Calculated properties

According to DFT (PBEsol), cubic NiReP (F4̄3m, #216) has a density of 11.27 g/cm³, a mean distance to the nearest neighbour of 2.363 Å, a lattice constant a of 5.458 Å and a mean distance from the P site to its 4 nearest neighbours of 2.363 Å.

According to PET-OMat-S (machine-learned potential), cubic NiIrSi (F4̄3m, #216) has a lowest optical phonon at the zone centre (negative if imaginary) of 177.1 cm⁻¹.

At the AM05 level, trigonal ScAl₂N₃ (P3m1, #156) (+3% uniaxial strain along [1-100]) shows a hole mass (harmonic mean over directions) of 2.547 m_e.

At the DFT (PBEsol) level, monoclinic Ga₃Pd₇ (C2/m, #12) (-3% biaxial strain in the (001) plane) (remark: doubtful: the average over energy may be far from the value at the Fermi level itself, and can even change the other way) shows a density of states within about 0.2 eV of the Fermi level of 0.284 states/eV per atom.

At the DFT (PBEsol) level, Nb3MoCo8 (P-4m2) shows a computed band gap of 0.00 eV.

At the DFT (PBE) level, FeAl2O4 (Fd-3m) (+1% uniaxial strain along [110]) shows a largest spin moment on one atom of 3.482 μB, an energy relative to the unstrained cell of 0.567 meV/atom and a uniaxial stress, positive in tension of 2.016 GPa.

According to Stillinger-Weber (force field), rhombohedral ordered Hg₀.₅Zn₀.₅S₀.₅Te₀.₅ (R3m, #160) (+1.5% uniaxial strain along [11-20]) has a volume of 25.9 Å³/atom.

At the DFT (PBEsol) level, triclinic V₄AgLuO₁₂ (P1̄, #2) (-0.5% biaxial strain in the (001) plane) shows a volume of 14.5 Å³/atom.

According to MACE-MPA-0 (machine-learned potential), Sn3Si7 (R3m) (-0.75% biaxial strain in the (0001) plane) has a volume of 24.4 Å³/atom.

At the SevenNet-0 (machine-learned potential) level, L10 FeNi (P4/mmm, #123) (+0.8% uniaxial strain along [001]) shows a volume of 11.3 Å³/atom. When unstrained FeNi (P4/mmm) is measured, the volume is 11.49 Å³/atom (diffraction).

At the DFT (PBE) level, cubic Ni₃Nb (Pm3̄m, #221) shows a volume of 12.5 Å³/atom. When Ni3Nb (Pmmn) is measured, the volume is 12.44 Å³/atom (diffraction).

According to DFT (r2SCAN), ScCu2InO4 (P-3m1) (+1.5% biaxial strain in the (0001) plane) has a volume of 13.6 Å³/atom.

At the MACE-MPA-0 (machine-learned potential) level, Cu4Ag2GaSn (Amm2) (-1% biaxial strain in the (010) plane) shows an energy relative to the unstrained cell of 0.455 meV/atom and a mean in-plane stress, positive in tension of -0.487 GPa.

At the DFT (PBEsol) level, rhombohedral InBP₂ (R3m, #160) shows a lowest optical phonon at the zone centre (negative if imaginary) of 81.26 cm⁻¹.

According to PET-MAD-S 1.6 (machine-learned potential), tetragonal TaTiC₂ (P4/mmm, #123) has a volume of 10.7 Å³/atom.

According to DFT-LDA, α-Ga4GeO8 (C2/m) has a hole mass (harmonic mean over directions) of 3.042 m_e.

At the PBE+D3(BJ) level, tetragonal ScLuO₂I₂ (P4mm, #99) shows a lowest optical phonon at the zone centre (negative if imaginary) of 37.02 cm⁻¹, a mean electronic relative permittivity of 5.485, a long-wavelength refractive index (mean over directions) of 2.342 and a birefringence (extraordinary less ordinary index) of -0.264.

At the DFT-LDA level, A15 AuTa₃ (+1.5% biaxial strain in the (001) plane) shows a computed band gap of 0.00 eV. Experimentally, unstrained AuTa3 (A15, Pm-3n) has a band gap of 0 eV (a metal, no gap).

At the DFT (PBEsol) level, Li3N-type sodium nitride (+3.38% shear strain between [0001] and [1-100]) shows an energy relative to the unstrained cell of 0.694 meV/atom and a shear stress of 0.329 GPa.

According to r²SCAN+rVV10, beta-InSe (P63/mmc) has a mean electron effective mass of 0.11 m_e. Experiment gives InSe (phase not stated) an electron mass of 0.143 m_e.

According to DFT (PBE), trigonal Al₃GaIn₂P₆ (P3m1, #156) (remark: doubtful) has a mean electronic relative permittivity of 9.318 and a long-wavelength refractive index (mean over directions) of 3.053.

At the GFN1-xTB (tight binding) level, monoclinic Ti₃SeS₂ (Cm, #8) (+0.8% uniaxial strain along [100]) shows a density of states within about 0.2 eV of the Fermi level of 2.014 states/eV per atom.

According to DFT (PBE), MgO (P63mc) has a density of 2.731 g/cm³, a mean distance to the nearest neighbour of 1.994 Å, a lattice constant a of 3.273 Å, a lattice constant c of 15.85 Å and a mean distance from the Mg site to its 4 nearest neighbours of 1.997 Å. In experiments on MgO (periclase, Fm-3m), the density is 3.6 g/cm³ (298 K).

According to PET-OMAD-S+D3(BJ) (machine-learned potential), trigonal ordered Na₀.₅Li₀.₅Se (P3̄m1, #164) has a volume of 20.5 Å³/atom.